Computed values

Compound & Symmetry & Case & Method & Result & experiment \\
\hline
Al5 Cu1 & #164 & - & DFT (r2SCAN) & wavenumber of the lowest-lying optical phonon at the Brillouin zone centre (negative if imaginary) 82.93 cm^-1 & - \\
vacancy-ordered double perovskite rubidium hexachlorostannate(IV) & - & +2% axial strain along [001] at fixed cross-section & r²SCAN+D3(BJ) & wavenumber of the lowest-lying optical phonon at the Brillouin zone centre (negative if imaginary) 24.89 cm^-1; ⟨ε∞⟩ 2.774; isotropically averaged refractive index n(λ → ∞) 1.666; birefringence n∥ − n⊥ relative to the optic axis -0.001 & unstrained Rb2SnCl6 (Fm-3m): refractive index = 1.665 (powder, at 589 nm, grain immersion in white light) \\